Stillinger-Weber (force field) run on CdHgZn2S4 (cadmium mercury zinc sulfide) [R3m] finished: volume = 22.2 Å³/atom
DFT-r2SCAN run on 2H-ZnS, -2.4% strain applied along the [11-20] axis finished: volume = 19.3 Å³/atom; vs observed: unstrained ZnS (P63mc): volume 19.81 Å³/atom (diffraction)